{"compound": "Hf4Zr3C7", "space_group": "Cm", "system": "Si substituting for C (site 4 of 7), 1 in 21", "method": "GGA-PBEsol", "remark": "doubtful: the cell isn't fully relaxed", "density of states N(E) averaged over approximately EF ± 0.4 eV [states/eV per atom]": 0.173}
{"compound": "Ca2PdZn3Al4", "space_group": "P-4m2", "system": "neutral Zn-on-Al antisite (site 3 of 3), 30-atom cell, from the pure elements", "method": "PET-OMat-S (machine-learned potential)", "formation energy [eV]": 0.19}
{"compound": "TmHg", "space_group": "Pm-3m", "method": "PBEsol+U+SOC", "density of states N(E) averaged over approximately EF ± 0.2 eV [states/eV per atom]": 0.611, "maximum local spin moment [Bohr magnetons]": 0.595, "magnitude of the largest atomic orbital magnetic moment [Bohr magnetons]": 1.099}
{"compound": "Cs2NbCl4I2", "space_group": "I4/mmm", "system": "neutral vacant Nb site (Va_Nb), 36-atom cell", "method": "r²SCAN", "density of states N(E) averaged over approximately EF ± 0.4 eV [states/eV per atom]": 0.622}
{"compound": "Ni5Si(010)", "space_group": "Cmmm", "system": "20.4 Å film", "method": "HSE", "remark": "doubtful", "vacuum work function [eV]": 4.63}
{"compound": "MgNi3B", "space_group": "Pm-3m", "system": "neutral vacant B site (Va_B), 35-atom cell", "method": "r2SCAN+rVV10", "remark": "doubtful: the average over energy may be far from the value at the Fermi level itself, and can even change the other way", "density of states N(E) averaged over approximately EF ± 0.4 eV [states/eV per atom]": 0.484}
{"compound": "SrPdP", "space_group": "P213", "method": "GGA-PBEsol", "lowest ω_opt(Γ) (< 0 if imaginary) [cm⁻¹]": 80.78}
{"compound": "BaMgPtGe2(100)", "space_group": "I-4m2", "system": "8.8 Å film", "method": "DFT-LDA", "vacuum work function [eV]": 3.51}
{"compound": "WRhPt(100)", "space_group": "Imm2", "system": "4.1 Å film", "method": "HSE", "remark": "doubtful", "vacuum work function [eV]": 4.56}
{"compound": "RhGeO4(010)", "space_group": "Cmmm", "system": "12.6 Å film", "method": "GGA-PBEsol", "E_surf [J/m^2]": 1.44}
{"compound": "Zr2TiO6", "space_group": "P42/mnm", "method": "r²SCAN", "formation energy from the elements [eV/atom]": -3.54}
{"compound": "ordered Mg0.8Zn0.2Se", "space_group": "R3m", "method": "GGA-PBEsol", "lowest ω_opt(Γ) (< 0 if imaginary) [cm⁻¹]": 32.69}
{"compound": "Y2MnIr4Si3", "space_group": "P-4m2", "system": "La substituting for Y, 1 in 8", "method": "PET-OMat-S (machine-learned potential)", "remark": "not the ground state", "ΔE_sub [eV]": 0.32}
{"compound": "Sc3Pd12Sb", "space_group": "P4/mmm", "system": "neutral vacant Sc site (Va_Sc) (site 2 of 2), 32-atom cell", "method": "r²SCAN", "density of states N(E) averaged over approximately EF ± 0.4 eV [states/eV per atom]": 0.640}
{"compound": "4H-ZnS", "system": "W-for-Zn substitution (W_Zn) (site 1 of 2), 1 in 16", "method": "HSE", "a-axis lattice constant [angstrom]": 3.842, "c [angstrom]": 12.56, "average of the 4 shortest interatomic distances from the doping site [angstrom]": 2.345, "ΔV_atom/V_atom [%]": 0.479}
{"compound": "Ca2AgGa3Ge4", "space_group": "C222", "system": "Sn-for-Ga substitution (Sn_Ga) (4-fold site), 1 in 9", "method": "GGA-PBEsol", "density of states N(E) averaged over approximately EF ± 0.4 eV [states/eV per atom]": 0.322}
{"compound": "Co4PtNi4(110)", "space_group": "I4/mmm", "system": "15.9 Å film", "method": "PBEsol+DMFT", "maximum long-time d-shell magnetic moment in the paramagnetic phase [Bohr magnetons]": 1.754, "largest instantaneous d-electron local moment [Bohr magnetons]": 1.924, "effective mass enhancement": 4.247}
{"compound": "Co2Pd3", "space_group": "R-3m", "system": "neutral vacant Co site (Va_Co), 35-atom cell", "method": "GGA-PBEsol", "density of states N(E) averaged over approximately EF ± 0.4 eV [states/eV per atom]": 1.217, "electron spin polarization in an energy window around EF [%]": -39.03, "total spin magnetic moment of the cell [Bohr magnetons]": 29.33, "maximum local spin moment [Bohr magnetons]": 1.959}
{"compound": "Hf2Ni2GaSb", "space_group": "I-42d", "method": "SevenNet-l3i5 (machine-learned potential)", "incompressibility [GPa]": 137}
{"compound": "Ba2OHI", "space_group": "C2/m", "method": "r2SCAN+D3(BJ)-ATM", "direction-averaged hole mass mh (harmonic mean) [m₀]": 2.283}
{"compound": "fluorite-type PtAl2", "space_group": "Fm-3m", "system": "Mn substituting for Al, 1 in 16", "method": "r²SCAN", "density of states N(E) averaged over approximately EF ± 0.4 eV [states/eV per atom]": 0.384, "electron spin polarization in an energy window around EF [%]": -3.19, "total spin magnetic moment of the cell [Bohr magnetons]": 4.246, "maximum local spin moment [Bohr magnetons]": 4.120}
{"compound": "HfIrIn(10-10)", "space_group": "P-62m", "system": "22.1 Å film", "method": "r²SCAN", "E_surf [J/m^2]": 1.90}
{"compound": "In2GaAlSb4", "space_group": "Pm", "system": "neutral vacant In site (Va_In) (site 3 of 4), 32-atom cell", "method": "HSE", "computed max. energy gap near EF [eV]": 0.370, "computed ε(lowest unoccupied) − ε(highest occupied) [eV]": 0.000}
{"compound": "Ba4Ru3O10", "space_group": "Cmce", "experiment": "a = 5.776, b = 13.271, c = 13.083 Å (single crystal, 295 K, single-crystal X-ray diffraction, on the paper's own axes)", "method": "r²SCAN", "a-axis lattice constant [angstrom]": 5.803, "b-axis length [angstrom]": 13.24, "c [angstrom]": 13.08}